Simulation summary

[DFT-PBEsol] Nd2O3 (space group P-3m1): atomic volume = 14.5 A^3/atom [experimental value: Nd2O3 (P321): volume = 15.35 Å³/atom (diffraction)]
[PET-OMat-S (machine-learned potential)] WSiC2 (space group P3m1, no. 156): c44 = 40.42 GPa, Poisson's ratio (Voigt–Reuss–Hill average) = 0.346, longitudinal sound speed in the polycrystalline material = 6.242 km s⁻¹, aggregate shear-wave velocity V_S = 3.030 km s⁻¹, θ_D from elastic constants = 447.0 K
[DFT-PBE] ordered Mg0.25Zn0.75O (space group Cm, no. 8): CBM effective mass = 0.20 m₀
[PET-OMat-S (machine-learned potential)] GaIn3N4 (space group P-43m): empirically estimated Vickers hardness = 9.916 GPa, longitudinal sound speed in the polycrystalline material = 5.744 km s⁻¹, aggregate shear-wave velocity V_S = 3.168 km s⁻¹, θ_D from elastic constants = 427.0 K
[DFT-PBEsol] ordered Si0.5Ge0.25Sn0.25 (space group P-6m2, no. 187): atomic volume = 23.9 A^3/atom
[DFT (r2SCAN)] lead cadmium selenide PbCdSe2 (space group R-3m, no. 166), (0001) biaxial strain, ε = +1.5%: CBM effective mass = 0.19 m₀
[DFT-PBE] SnSSe, sheet (remark: doubtful): E_vac − E_VBM = 6.39 eV
[DFT-PBEsol] hafnium ruthenium phosphide HfRuP (space group P-62m, no. 189), (11-20) biaxial strain, ε = -3%: DOS within ~0.2 eV of E_F = 0.557 states/eV per atom, half-trace of the in-plane stress tensor (compression negative) = -13.34 GPa